intermetallic YbCd6 (I23) by LDA → E_form -0.23 eV atom⁻¹
α-GeTe (R3m) by r2SCAN → volume 28.0 Å³/atom [experiment: GeTe (Fm-3m): volume 26.81 Å³/atom (diffraction)]
rubidium chlorate (R3m) by r2SCAN → a-axis length 6.077 Å, unit cell dimension c 8.113 Å [experiment: a = 6.092, c = 8.173 Å (KBrO3 type)]
ZnCr2Se4 (Fd-3m) by r2SCAN+rVV10 → E_form -0.86 eV atom⁻¹
211 MAX phase Ti2AlC by HSE06 (remark: without LO-TO splitting) → top zone-centre optical mode 670 cm^-1
beta-silver iodide by r2SCAN-L → a-axis length 4.675 Å, unit cell dimension c 7.633 Å [experiment: a = 4.596, c = 7.5 Å (iodargyrite, zincite type, 298 K, X-ray diffraction)]
C14 HfMn2 by rVV10 → net spin moment 0.36 μB per atom
orthorhombic strontium plumbate by PBE0 → calculated Eg^dir 2.08 eV [experiment: band gap 1.76 eV (optical)]
distorted inverse spinel lithium copper vanadate, geometry optimized with r2SCAN by HSE06 (remark: on the structure from r²SCAN, of the electrons alone, at long wavelengths) → refractive index (RI) 2.06, double refraction 0.214
akimotoite (MgSiO3) (R-3) by r2SCAN0 → volume 8.6 Å³/atom [experiment: volume 8.75 Å³/atom (diffraction)]
tetragonal calcium tungstate by HSE06+D3 → clamped-ion dielectric permittivity ε(∞) 3.48 [experiment: electronic permittivity 3.75 (scheelite, along c)]
C15 ScAl2 by revPBE → volume 18.5 Å³/atom
NbS2Cl2 (C2/m) by LAK → calculated electronic band gap 1.88 eV [experiment: band gap 1.89 eV (single crystal, 298 K, indirect, optical absorption)]
Ba2EuSbO6 (Fm-3m) by r2SCAN0 → E_form -2.77 eV atom⁻¹
NaBH4 (P42/nmc) by vdW-DF-cx → isotropic modulus of rigidity 11.7 GPa, tensile modulus (isotropic) 29.5 GPa, Poisson's ratio (polycrystalline average) 0.257
CsLaP4O12 (P21) by BLYP → a-axis length 7.397 Å, b-axis lattice constant 9.513 Å, unit cell dimension c 9.060 Å, unit cell parameter beta 99.46 deg
Cr5Ge3 (chromium germanide) (I4/mcm) by LDA → E_form -0.04 eV atom⁻¹
strontium aluminum niobate (Fm-3m) by HSEsol → volume 11.5 Å³/atom
rhombohedral perovskite lanthanum aluminate by PBE0 → calculated Eg^dir 6.25 eV [experiment: band gap 5.6 eV (single crystal, optical measurement)]
CsCl-type ruthenium aluminide by HSEsol → elastic stiffness constant C33 375 GPa, elastic stiffness constant C44 136 GPa, elastic stiffness constant C66 136 GPa
cubic scandium oxide (Ia-3), geometry optimized with r2SCAN by DD-RSH-CAM → calculated Eg^dir 7.23 eV [experiment: band gap 6.3 eV (bixbyite)]
intermetallic Sc5Ga3 (P63/mcm) by MS2 → net spin moment 0.00 μB per atom
grossular (Ca3Al2Si3O12) by r2SCAN+D3 → isotropic modulus of rigidity 111 GPa, tensile modulus (isotropic) 275 GPa, Poisson's ratio (polycrystalline average) 0.238, elastic stiffness constant C11 334 GPa, elastic stiffness constant C12 95.4 GPa, elastic stiffness constant C13 95.4 GPa [experiment: shear modulus 106 GPa (cubic garnet, ceramic, 300 K, Brillouin spectroscopy), Poisson's ratio 0.24 (grossular, isotropic mean value for mineral), C11 322 GPa (295 K, Brillouin scattering), C12 91.2 GPa (grossular, garnet, single crystal, 298 K, 99 mol% grossular)]
Zn3P2S8 (P-4n2) by optB86b-vdW → E_form -0.49 eV atom⁻¹
wurtzite copper hydride by HSEsol → calculated electronic band gap 1.48 eV
RbBiGeS4 (P21/c), lattice parameters and atomic positions from r2SCAN+rVV10 by DD-r2SCANH with spin-orbit coupling → calculated electronic band gap 2.60 eV [experiment: RbBiGeS4 (monoclinic): band gap 2.23 eV]
CoGa2O4 (Imma) by B3LYP → calculated electronic band gap 2.73 eV [experiment: CoGa2O4 (Fd-3m): optical gap 3.55 eV (single crystal, melt-grown bulk, ellipsometry)]
Nd3Te4 (neodymium telluride) (I-43d) by r2SCAN-L (remark: 4f moments left out) → net spin moment 0.00 μB per atom
corundum-type vanadium sesquioxide (R-3c) by HSE06 → calculated Eg^dir 2.15 eV [experiment: V2O3 (C2/c): band gap 0.6 eV (at an unstated temperature)]
skutterudite cobalt triantimonide by r2SCAN+D3 → E_form -0.16 eV atom⁻¹ [experiment: formation enthalpy -66 kJ/mol (298 K, thermochemical tables)]
Gd2O3 (Ia-3) by r2SCAN0 → a-axis length 10.785 Å [experiment: a = 10.815 Å (single crystal, 300 K, single-crystal X-ray diffraction)]
lacunar spinel GaV4Se8 (F-43m) by vdW-DF3-opt2 → net spin moment 0.38 μB per atom [experiment: GaV4Se8 (rhombohedral lacunar spinel, R3m): saturation moment per atom 0.06462 μB (single crystal, in a saturating field, SQUID magnetometry)]